First-principles data

GGA-PBEsol run on cubic strontium ferrate(IV), AFM stacking of FM (001) layers finished: mean atomic volume = 11 Å^3/atom
GGA-PBEsol run on CoNiGeSi (space group P21), +1.5% biaxial strain in the (010) plane finished: mean atomic volume = 12 Å^3/atom
GGA-PBE run on MgHfSi2O7 (space group C2) finished: mean atomic volume = 12 Å^3/atom
GGA-PBE run on SrPbRu2O6 (space group I-42m) finished: mean atomic volume = 12 Å^3/atom
SevenNet-l3i5+D3(BJ) (machine-learned potential) run on gadolinium oxyselenide (space group P-3m1), uniaxial strain ε = +0.75% along [0001] finished: mean atomic volume = 18 Å^3/atom [measured: unstrained Gd2O2Se (P-3m1): volume = 17.81 Å³/atom (diffraction)]
PET-OMat-S (machine-learned potential) run on HfZr3Se8 (space group C2/m) finished: mean atomic volume = 26 Å^3/atom
MACE-MPA-0 (machine-learned potential) run on Pb5Hf4ZrO15 (space group Cmm2), +2% biaxial strain in the (001) plane finished: mean atomic volume = 15 Å^3/atom
GGA-PBE run on InGaPSb (space group R3m), uniaxial strain ε = -1.6% along [0001] finished: mean atomic volume = 28 Å^3/atom
WC run on Pt2GaSb (space group Pmn21), biaxially strained by -1.2% in the (001) plane finished: mean atomic volume = 18 Å^3/atom
PET-MAD-S 1.6 (machine-learned potential) run on HfNbP2 (space group P-3m1), P-3m1 ordering, 25% unlike pairs finished: mean atomic volume = 17 Å^3/atom
GGA-PBE run on RuAs4 (space group P21/c), +1% biaxial strain in the (100) plane finished: mean atomic volume = 20 Å^3/atom
PET-OMat-S (machine-learned potential) run on ZrNb4VN6 (space group P3m1), at 12 gigapascals finished: mean atomic volume = 10 Å^3/atom
GGA-PBEsol run on ZrTiCrC (space group P-6m2) finished: mean atomic volume = 14 Å^3/atom
r²SCAN run on Cd2HgS3 (space group I-4m2), biaxially strained by +1% in the (001) plane finished: mean atomic volume = 26 Å^3/atom
GGA-PBE run on SnSiGeC (space group R3m) finished: mean atomic volume = 19 Å^3/atom
GGA-PBE run on HfTiC2 (space group Pmmn) finished: mean atomic volume = 11 Å^3/atom
DFT-LDA run on PbSnS2 (space group R-3m) finished: mean atomic volume = 24 Å^3/atom
PET-OMat-S (machine-learned potential) run on Fe2Co4TlGa (space group R-3m) finished: mean atomic volume = 13 Å^3/atom
SevenNet-l3i5 (machine-learned potential) run on Fe2Pt3Co3 (space group P4mm) finished: mean atomic volume = 13 Å^3/atom
MACE-MPA-0 (machine-learned potential) run on Sn2ZrHfO6 (space group Pmm2) finished: mean atomic volume = 15 Å^3/atom
GGA-PBEsol run on Ti2PdZn (space group P4/mmm), biaxially strained by -2% in the (001) plane finished: mean atomic volume = 15 Å^3/atom
GGA-PBEsol run on Si5Ge4Sn (space group R3m), at 4 GPa finished: mean atomic volume = 21 Å^3/atom
GGA-PBEsol run on MgZnO2 (space group Cm), +2% biaxial strain in the (010) plane finished: mean atomic volume = 12 Å^3/atom
rev-vdW-DF2 run on Ti2VS2Se4 (space group P3m1) finished: mean atomic volume = 20 Å^3/atom
MACE-MPA-0 (machine-learned potential) run on Zr3NbN4 (space group Imma) finished: mean atomic volume = 12 Å^3/atom
GGA-PBEsol run on Hf2N2O (space group Cmc21) finished: mean atomic volume = 20 Å^3/atom
r²SCAN run on In3Al5N8 (space group P3m1) finished: mean atomic volume = 12 Å^3/atom
GGA-PBEsol run on AgAl (space group P-6m2), biaxially strained by -1% in the (0001) plane finished: mean atomic volume = 16 Å^3/atom [measured: unstrained AgAl (R-3m): volume = 17.18 Å³/atom (diffraction)]
vdW-DF-C09 run on B2 TiRh (space group Pm-3m) finished: mean atomic volume = 15 Å^3/atom [measured: TiRh (P4/mmm): volume = 14.60 Å³/atom (diffraction)]
PET-MAD-S 1.6 (machine-learned potential) run on HfWTi2O8 (space group Pmm2), -0.75% biaxial strain in the (001) plane (remark: doubtful: it relaxed to a cell whose proportions differ from the given one's by over 8%) finished: mean atomic volume = 17 Å^3/atom
GGA-PBEsol run on Ag3Pt (space group Pm-3m), +0.75% biaxial strain in the (001) plane finished: mean atomic volume = 16 Å^3/atom
GGA-PBEsol run on RuRh3Co2 (space group C2/m), +2.4% biaxial strain in the (001) plane finished: mean atomic volume = 13 Å^3/atom